Formula, Symmetry, System, Method, Average volume per atom [Å^3/atom], experimental value
Al1 Co6 Mn5, Cmmm, -, r2SCAN, 11, -
O3 Sr2 Zn1, Immm, -, PBEsol, 15, -
Li3GdNb20O32, P1, -, r2SCAN, 13, -
LiMn2(PO4)2·2H2O, P1, -, r²SCAN+U, 10, -
Al2 O5 Sr2, Ima2, -, HSE06, 12, -
In1 Se2 Tl1, R-3m, -, r²SCAN+rVV10, 27, In1 Se2 Tl1 (I4/mcm): volume = 27.77 Å³/atom (diffraction)
FeOCl-type TiOCl, Pmmn, -, HSE06, 19, volume = 17.06 Å³/atom (diffraction)
AgInTe2, I-42d, -, r²SCAN+rVV10, 34, volume = 33.02 Å³/atom (diffraction)
Ag5 Al5 Be1 Ca1 Te12, C2, -, HSEsol, 30, -
NaLiTi7C6N2, P3m1, no spin, r2SCAN, 11, -
Al4 Ba1 Si2 Zn1, R-3m, -, r2SCAN, 22, -
Ba1 O6 Te1 Ti1, Pnma, -, r2SCAN, 13, -